{"compound": "tetragonal Cu1 Ni3 Pt2", "space_group": "P4/mmm", "method": "EAM (force field)", "volume [Å³/atom]": 12.1}
{"compound": "triclinic ordered OsSbTe₀.₅S₀.₅", "space_group": "P1̄", "method": "r2SCAN", "volume [Å³/atom]": 20.7}
{"compound": "KFeMo2O8", "space_group": "P-3m1", "method": "r2SCAN", "volume [Å³/atom]": 16.4}
{"compound": "TiW3N4", "space_group": "Imm2", "method": "PBEsol", "volume [Å³/atom]": 9.9}
{"compound": "cubic Rh3 Ru1", "space_group": "Pm3̄m", "method": "r2SCAN", "volume [Å³/atom]": 13.7}
{"compound": "tetragonal Bi1 Hf1 V1", "space_group": "I4/mmm", "method": "PET-OMat-S (machine-learned potential)", "volume [Å³/atom]": 21.8}
{"compound": "tetragonal Ca6 O4 S4 V1", "space_group": "I4/mmm", "method": "PBEsol", "volume [Å³/atom]": 18.8}
{"compound": "tetragonal Au4 Nb1", "space_group": "I4/mmm", "method": "PBEsol", "volume [Å³/atom]": 17.0}
{"compound": "monoclinic Hf1 P5 Ti3", "space_group": "Cm", "method": "r2SCAN", "volume [Å³/atom]": 17.5}
{"compound": "tetragonal Br2 Ca3 Cl1 P1", "space_group": "P4/mmm", "method": "r2SCAN", "volume [Å³/atom]": 28.1}
{"compound": "monoclinic Ag1 As2", "space_group": "P2₁/c", "method": "r2SCAN", "volume [Å³/atom]": 22.9}
{"compound": "rhombohedral Bi2 S2 Te1", "space_group": "R3̄m", "method": "rVV10", "volume [Å³/atom]": 29.7}
{"compound": "monoclinic Al1 Ta8", "space_group": "C2/m", "method": "PBEsol", "volume [Å³/atom]": 17.5}
{"compound": "monoclinic Bi2 S1 Se2", "space_group": "C2/m", "method": "LDA", "volume [Å³/atom]": 26.1}
{"compound": "cubic Cr1 Nb1", "space_group": "Pm3̄m", "method": "PBEsol", "volume [Å³/atom]": 14.3}
{"compound": "Pt3AuB4", "space_group": "C222", "method": "r2SCAN", "volume [Å³/atom]": 14.0}
{"compound": "Sr2AlTe4", "space_group": "P21/m", "method": "PBEsol", "volume [Å³/atom]": 32.4}
{"compound": "HoTiGe", "space_group": "P4/nmm", "method": "r2SCAN", "remark": "doubtful", "volume [Å³/atom]": 20.8, "measured": "volume 20.30 Å³/atom (diffraction)"}
{"compound": "monoclinic As5 Ga5 In1 P1", "space_group": "Cm", "method": "GFN1-xTB (tight binding)", "volume [Å³/atom]": 23.9}
{"compound": "trigonal Bi1 Cs1 I6 Sn1", "space_group": "P3̄1c", "method": "PET-OMAD-S+D3(BJ) (machine-learned potential)", "remark": "doubtful: it relaxed to a cell whose proportions differ from the given one's by over 8%", "volume [Å³/atom]": 45.3}
{"compound": "orthorhombic Pt1 Ta1", "space_group": "Pmma", "method": "PBEsol", "volume [Å³/atom]": 15.9}
{"compound": "orthorhombic Ca3 Mg1 O2 S2", "space_group": "Cmmm", "method": "MACE-MPA-0 (machine-learned potential)", "volume [Å³/atom]": 18.2}
{"compound": "monoclinic Al1 Ni2 P1", "space_group": "P2₁/c", "method": "MACE-MPA-0 (machine-learned potential)", "volume [Å³/atom]": 12.5}
{"compound": "tetragonal ordered Cs₀.₅Rb₀.₅BrF", "space_group": "I4mm", "method": "PBEsol", "volume [Å³/atom]": 28.2}